Simulation summary

formula	space group	system	functional	remark	result	experiment
GaInMgO4	R3m	(10-14) face	r2SCAN meta-GGA	-	E_surf 1.49 J/m²	-
monoclinic ferric arsenate	-	-	r2SCAN meta-GGA	-	enthalpy of formation -1.46 eV/atom	formation enthalpy = -899 kJ/mol (298.15 K, calorimetry)
InCo6Ti5	Cmmm	-	r2SCAN meta-GGA	-	highest magnetic moment on any atom 1.35 Bohr magnetons; μ0M 0.36 T; absolute spin polarisation at the Fermi level 96 %; energetic preference for ferromagnetism over the lowest-lying alternative ordering 21 meV per magnetic atom	-
NpCuSe2	P2_1/c	-	r2SCAN meta-GGA	-	highest magnetic moment on any atom 3.75 Bohr magnetons; μ0M 0.52 T; energetic preference for ferromagnetism over the lowest-lying alternative ordering 4 meV per magnetic atom	-
B3 beryllium selenide	-	-	G0W0 from r²SCAN	-	onset of fast impact ionization (II) by conduction electrons in one-shot GW 9.14 eV; calculated Eg (G0W0, as used in the ionization rates) 4.26 eV; G0W0 onset energy for rapid impact ionization by hot holes 12.5 eV; G0W0 electron lifetime at 15 eV above the CBM 0.74 fs	band gap = 4.2 eV
lithium zinc germanate	Pc	-	TASK	-	calculated TASK band gap indirectness (E_dir − Eg) 0.00 eV	-
haydeeite (Cu3MgO6H6Cl2)	-	-	r²SCAN+U	the magnetic order is undecided	highest magnetic moment on any atom 0.72 Bohr magnetons; μ0M 0.18 T; energetic preference for ferromagnetism over the lowest-lying alternative ordering 0.0 meV per magnetic atom	-
BiGeTe3	P-31m	-	the RPA on the rivals' mixture (on r²SCAN's orbitals)	-	energy relative to the competing phase assemblage in the random-phase approximation -40 meV per atom	-